DFT results

r2SCAN+rVV10 run on Ta-Ti-Mn compound Ta2Ti3Mn (space group R-3m) finished: density of states N(E) averaged over approximately E_F ± 0.2 eV = 0.822 states/eV per atom
r2SCAN run on C5Ge3Ti2 (space group R3m) finished: heat of formation = 0.06 eV per atom
MACE-MPA-0 (machine-learned potential) run on BO4P (space group F-43m) finished: heat of formation = -2.39 eV per atom
HSE06 run on L10 CuPd (space group P4/mmm) (remark: doubtful: it includes the strain energy of another functional's geometry) finished: heat of formation = -0.21 eV per atom [experimental value: CuPd (Pm-3m): formation enthalpy -25.3 kJ/mol]